PBEsol run on Li2BiNbO6 (space group R-3, rhombohedral) finished: theoretical ε(lowest unoccupied) − ε(highest occupied) = 1.227 eV
r²SCAN run on CoAuTl2Al2(11-20) surface (space group R-3m, rhombohedral), d_slab = 6.3 Å finished: density of states N(E) averaged over approximately E_F ± 0.2 eV = 0.655 states/eV per atom
PBE run on hexagonal LaCl3(0001) surface, d_slab = 8.8 Å finished: average nearest-neighbor distance = 2.813 Å, film thickness t from the outermost nuclear positions = 7.053 Å, smallest interatomic separation = 2.782 Å
PBE run on L12 ScIn3(111) surface, d_slab = 5.1 Å (remark: doubtful: it includes the strain energy of another functional's geometry) finished: E_surf = 0.65 J/m^2
PBE+rVV10L run on NbW2CN2 (space group P-6m2) (remark: doubtful) finished: density of states N(E) averaged over approximately E_F ± 0.4 eV = 0.269 states/eV per atom
HSE06 run on CdBiO2Br (space group P21/m, monoclinic) finished: theoretical bandgap energy = 3.68 eV [experimental value: CdBiO2Br (alloy, I4/mmm): band gap 2.76 eV (nanostructure, diffuse reflectance)]
r²SCAN+rVV10 run on cubic AlAs(110) surface, d_slab = 16.2 Å finished: electron affinity (EA) = 4.31 eV [experimental value: AlAs (F-43m): electron affinity 3.5 eV (300 K)]
AM05 run on Hf2Zr2NbN5 (space group R3m, rhombohedral), point defect V_N⁰ (next to 3 Nb and 3 Zr), periodic cell with 40 atoms finished: density of states N(E) averaged over approximately E_F ± 0.4 eV = 0.343 states/eV per atom
PBE run on In3Al2As4Sb (space group R3m) (remark: without LO-TO splitting) finished: ω_max(Γ) = 338 cm⁻¹
PBE run on NbSSe (space group P-3m1, trigonal), point defect As_Se, substituted fraction x = 1/8 finished: density of states N(E) averaged over approximately E_F ± 0.4 eV = 0.714 states/eV per atom
PBEsol run on zinc-blende SiSn, point defect V_Sn⁰, periodic cell with 32 atoms finished: average displacement of first-nearest-neighbor atoms away from the defect site = -0.711 Å, displacement d_max of the most displaced host atom = 0.711 Å
LDA run on GaAlN2 (space group Cm, monoclinic), point defect Si_Ga (site 1 of 3), substituted fraction x = 1/9 (remark: doubtful: it includes the strain energy of another functional's geometry) finished: substitution energy E_sub = 0.61 eV
MACE-MPA-0 (machine-learned potential) run on GaInAsSb (space group P3m1, trigonal), point defect V_As⁰ (next to 4 In), 36-atom simulation cell, with respect to the elemental phases finished: defect formation energy = 1.72 eV
PBEsol run on rock-salt BaS (space group Fm-3m) finished: unit-cell edge length a = 6.331 Å, density = 4.433 g/cc, average nearest-neighbor distance = 3.166 Å, mean bond length at the S site for 6-fold coordination = 3.166 Å [experimental value: a = 6.386 Å (rock salt), density 4200 kg/m³ (298 K)]
MACE-MPA-0 (machine-learned potential) run on Pt3Pd2 (space group R-3m, rhombohedral) (remark: without LO-TO splitting) finished: ω_max(Γ) = 189 cm⁻¹
PBEsol run on HfTiN2(110) surface (space group P4/mmm, tetragonal), d_slab = 4.4 Å finished: density of states N(E) averaged over approximately E_F ± 0.2 eV = 0.524 states/eV per atom
r²SCAN run on MgTiCo6C2 (space group P4/mmm, tetragonal), point defect Ti_Mg⁰, periodic cell with 40 atoms finished: density of states N(E) averaged over approximately E_F ± 0.4 eV = 0.579 states/eV per atom
PBEsol run on Pb2SSe(100) surface (space group Pmn21, orthorhombic), d_slab = 8.6 Å finished: electron affinity (EA) = 3.56 eV
LDA run on CaCd2P2 (space group P-3m1, trigonal), point defect C_P, substituted fraction x = 1/12 finished: substitution energy E_sub = 3.98 eV
rev-vdW-DF2 run on GaBS2 (space group P-6m2, hexagonal), point defect V_Ga⁰, periodic cell with 32 atoms finished: average displacement of first-nearest-neighbor atoms away from the defect site = 0.135 Å, displacement d_max of the most displaced host atom = 1.175 Å
PBE+D3(BJ) run on GeSiCSn (space group Pmn21, orthorhombic), point defect V_Sn⁰, periodic cell with 32 atoms (remark: doubtful) finished: net magnetic moment of the simulation cell (spin only) = 0.114 μB, maximum spin magnetic moment on a single atom = 0.055 μB
PBE run on InAlP2 (space group R3m, rhombohedral), point defect V_Al⁰ (site 2 of 4), 48-atom simulation cell, with respect to the elemental phases finished: defect formation energy = 4.87 eV
MACE-MPA-0 (machine-learned potential) run on BaSrTi2Te6 (space group P-6m2, hexagonal) finished: maximum zone-centre phonon frequency ω_max of the modelled cell = 248.1 cm⁻¹
PBEsol run on c-Si(001) surface, H-passivated thin film, t = 5.4 Å finished: nucleus-to-nucleus film thickness excluding hydrogen atoms = 4.025 Å, closest contact distance among atoms other than hydrogen = 2.339 Å
MACE-MPA-0+D3(BJ) (machine-learned potential) run on W2MoS6 (space group Cm) finished: average volume per atom = 17.6 Å3/atom
PBEsol run on SnGeO4 (space group P-421m), (100) surface, 6.9 Å film finished: electron affinity (EA) = 6.20 eV
HSE06@PBE run on M'-YTaO4 (space group P2/c), (010) surface, 5.5 Å film finished: theoretical bandgap energy = 6.61 eV [experimental value: YTaO4 (P2/c): optical gap 5.1 eV (at an unstated temperature, from absorption and luminescence, on a powder)]
PBE run on SnGe3Si2N8 (space group Pm, monoclinic) finished: average volume per atom = 12.6 Å3/atom
PBE run on In2Ga4PSb5 (space group Pm, monoclinic), point defect Te_Sb (site 2 of 5), substituted fraction x = 1/10 finished: substitution energy E_sub = -0.08 eV
LDA run on Cd3Zn3TeS2Se3(10-10) surface (space group P31m, trigonal), d_slab = 18.9 Å (remark: doubtful: it includes the strain energy of another functional's geometry) finished: E_surf = 0.47 J/m^2
PBEsol run on PdNiSi(10-10) surface (space group P-62m, hexagonal), d_slab = 5.3 Å finished: E_surf = 2.06 J/m^2
PBE run on marcasite-type CoTe2 finished: average volume per atom = 22.3 Å3/atom [experimental value: volume 21.60 Å³/atom (diffraction)]